| crystal | space group | case | method | remark | result | expt. |
|---|---|---|---|---|---|---|
| KPtAu3C6N6 | P312 | - | BEEF-vdW | - | volume 20.2 Å³ per atom | - |
| BeSe | P63/mmc | at 8 GPa | PET-OMat-S+D3(BJ) (machine-learned potential) | - | volume 13.3 Å³ per atom | - |
| pyrochlore La2Sn2O7 | - | -3% uniaxial strain along [110] | HSE06 hybrid DFT | - | calculated direct gap E_g,dir 4.544 eV; strain energy per atom 9.696 meV atom⁻¹; longitudinal stress in uniaxial tension (+) or compression (−) -7.324 GPa | unstrained La2Sn2O7 (pyrochlore, Fd-3m): band gap = 4.5 eV |
| La4HfZrO10 | Amm2 | - | HSE06 hybrid DFT | - | calculated direct gap E_g,dir 5.135 eV; median energy of optical transitions 10.23 eV | - |
| CaHfN2 | I4_1/amd | - | r2SCAN meta-GGA | - | volume 12.9 Å³ per atom | - |
| Li10Zn4O9 | P4_2/nmc | +1% biaxial strain in the (001) plane | DFT (PBEsol) | - | volume 9.5 Å³ per atom | - |
| LuPt2Ge2 | I4/mmm | - | r2SCAN-L | doubtful: it includes the strain energy of another functional's geometry | formation energy from the elements -0.65 eV per atom | - |
| TaRh6Au2 | Immm | - | r2SCAN meta-GGA | - | DOS near E_F (about ±0.2 eV) 1.044 states/eV per atom | - |
| C5H6N2O5 | P-1 | at 2 GPa | evGW0@r2SCAN | - | calculated direct gap E_g,dir 5.354 eV | - |
| SiTe3 | P4/mmm | - | revTPSS | - | volume 28.6 Å³ per atom | - |
| Sc8AsPBi6 | Immm | +1% biaxial strain in the (100) plane | DFT (PBEsol) | - | volume 24.6 Å³ per atom | - |
| TiMnO4 | P21/c | -1% biaxial strain in the (001) plane | PBEsol+DMFT | - | calculated bandgap energy 2.06 eV | - |
| ZrNiGe | Pnma | +3% uniaxial strain along [100], other dimensions held | DFT (PBEsol) | - | DOS near E_F (about ±0.4 eV) 0.482 states/eV per atom; strain energy per atom 10.65 meV atom⁻¹; longitudinal stress in uniaxial tension (+) or compression (−) 7.358 GPa | - |
| PtRhNi | P3m1 | - | DFT (PBEsol) | - | DOS near E_F (about ±0.2 eV) 1.562 states/eV per atom; spin polarisation in the vicinity of the Fermi level -27.91 %; max. atomic spin moment m_s 0.900 Bohr magnetons | - |
| Hf4AgIn3 | I4/mmm | +2% biaxial strain in the (100) plane | mBEEF | - | DOS near E_F (about ±0.2 eV) 0.738 states/eV per atom | - |
| α-AgGaO2 | R-3m | - | DFT (PBEsol) | - | volume 11.9 Å³ per atom | AgGaO2 (Pna21): volume = 13.59 Å³/atom (293 K, diffraction) |
| GaAlN2 | Cm | -2.4% biaxial strain in the (001) plane | PET-MAD-S 1.6 (machine-learned potential) | - | strain energy per atom 15.50 meV atom⁻¹; average of the two in-plane principal stresses (tension taken as positive) -9.854 GPa | - |
| TiMn2Fe5 | I4/mmm | at 10 GPa | DFT (PBEsol) | doubtful | volumetric change -4.620 % | - |
| LaAlSe2 | Cm | at 1.5 GPa | SCAN+rVV10 | - | strong optical absorption onset E_onset at 10 μm⁻¹ 1.407 eV; 589 nm reflectivity 43.31 %; real part of the complex refractive index at 589 nm 4.026; optical constant k at λ = 589 nm 1.774; real part of the complex refractive index at 193 nm 1.982; optical constant k at λ = 193 nm 2.219 | - |
| Pb3SeTe2 | Cmmm | - | GFN1-xTB (tight binding) | - | volume 24.5 Å³ per atom | - |
| LuTaO4 | Cmc21 | +3% uniaxial strain along [001], other dimensions held | DFT (PBEsol) | - | electron band mass 1.68 m0 | - |
| ScOs2Ge2 | I4/mmm | - | PBEsol+SOC | - | calculated bandgap energy 0.00 eV | - |
| MoNi5Si6 | P4mm | - | DFT (PBEsol) | - | ρ_calc 6.523 g/cc; mean nearest-neighbour (NN) spacing 2.337 angstrom; a 3.132 angstrom; c 14.48 angstrom; mean bond length between the Mo site and its 6 nearest neighbours 2.510 angstrom | - |
| YMnRh2 | Pmmm | - | DFT (PBEsol) | - | DOS near E_F (about ±0.4 eV) 0.552 states/eV per atom; max. atomic spin moment m_s 3.698 Bohr magnetons | - |
| Mg2ZnO3 | I4/mmm | -0.5% biaxial strain in the (100) plane | DFT-LDA | - | strain energy per atom 0.573 meV atom⁻¹; average of the two in-plane principal stresses (tension taken as positive) -1.956 GPa | - |
| HfZrTi2Se8 | - | two-dimensional (2D) nanosheet, +0.5% uniaxial strain in its plane, at right angles to a shortest lattice vector | MS2 | - | VBM depth below vacuum 5.54 eV | - |
| BaSrGeAs2 | P2_1 | - | r2SCAN meta-GGA | - | volume 30.0 Å³ per atom | - |
| Ge2SnS2Te | P3m1 | - | r2SCAN meta-GGA | - | volume 24.9 Å³ per atom | - |
| NaHSe | P2_1/m | - | r2SCAN meta-GGA | - | formation energy from the elements -0.71 eV per atom | NaHSe (II, R-3m): formation enthalpy = -27.8 kcal/mol |
| CsLiOsO4 | I-4 | - | DFT (PBEsol) | - | ρ_calc 4.446 g/cc; mean nearest-neighbour (NN) spacing 2.000 angstrom; a 6.159 angstrom; c 7.761 angstrom; mean bond length between the Li site and its 4 nearest neighbours 2.035 angstrom | - |
| Sr3RuFe2O9 | P-3m1 | -0.5% biaxial strain in the (11-20) plane | r2SCAN meta-GGA | - | a 5.482 angstrom; c 6.718 angstrom; ρ_calc 5.861 g/cc; mean nearest-neighbour (NN) spacing 2.095 angstrom; d_min(Sr–first shell) 2.734 angstrom; maximum first-shell bond length around strontium 2.757 angstrom | - |
| CaCo3V4O12 | Im-3 | - | r2SCAN meta-GGA | - | magnetization M 0.65 μB/atom | - |